Simulation summary

Crystal, Space group, System, Method, Calculated bandgap [eV], observed
tungsten disulfide, -, "free-standing 2D crystal, parallel bilayer, S-on-W stacking", PBE+D3(BJ), 1.38, -
HfNb2TiSi8, Amm2, -, PBEsol, 0.00, -
ZrSnS2Se2, #5, "SL with (m, n) = (1, 1)", HSE06, 1.93, -
TaNbW2S4Se4, #6, "SL with (m, n) = (2, 2)", rev-vdW-DF2, 0.00, -
InAlN2, P3m1, -, GW (G0W0 from PBE), 2.02, "Al0.5In0.5N (alloy, wurtzite, P63mc): optical gap = 2.56 eV (film, sputtered on sapphire, degenerate n-type 10^20-10^21 cm-3, Burstein-Moss shifted)"
paraelectric lithium tantalate, -, -, HSE06, 4.76, LiTaO3 (R3c): band gap = 4.7 eV
ZrTiSi2, Pmc21, 4 + 4 superlattice, PBEsol, 0.00, -
InGaSe2, -, free-standing 2D crystal, r2SCAN+D3(BJ), 1.99, -
indium monoselenide, -, free-standing 2D crystal, LDA (VWN), 1.52, -
cubic cesium cadmium bromide, -, -, HSE06@PBE, 1.75, CsCdBr3 (P63/mmc): optical gap = 4.1 eV (experimental value quoted from earlier work)
SnSSe, -, sheet, HSE03, 1.44, -
HgMgSeTe, #25, -, HSE06, 1.10, -